First-principles data

MACE-MPA-0 (a learned potential that was trained on PBE), at its own relaxed structure and not DFT's run on AlB2-type HfB2 (P6/mmm) finished: ΔHf = -1.03 eV/atom [experiment: formation enthalpy -336.1 kJ/mol]
revPBE+D3 run on tetragonal Na2MnGe2Se6 (I4/mcm) (remark: D3 may have made this false) finished: ΔHf = -0.61 eV/atom
vdW-DF-cx run on monoclinic Y2Mo4O15 (P21/c) finished: ΔHf = -2.48 eV/atom
r²SCAN0 run on body-centered orthorhombic BeH2 finished: ΔHf = -0.10 eV/atom [experiment: BeH2 (phase not stated): formation enthalpy -19.05 kJ/mol (298 K)]
MS2 run on orthorhombic Na2ZnSn2S6 (Fdd2) finished: ΔHf = -0.77 eV/atom
r²SCAN-L run on orthorhombic Cs2CdGe3Se8 (P212121) finished: ΔHf = -0.72 eV/atom
rVV10 run on monoclinic Na2Ti6O13 (C2/m) finished: ΔHf = -3.08 eV/atom [experiment: formation enthalpy -6320 kJ/mol, or -3.12 eV/atom (powder, 298.15 K, hydrofluoric acid solution calorimetry)]
BEEF-vdW run on tetragonal LaC2 (I4/mmm) finished: ΔHf = -0.24 eV/atom [experiment: formation enthalpy -17 kcal/mol (298 K)]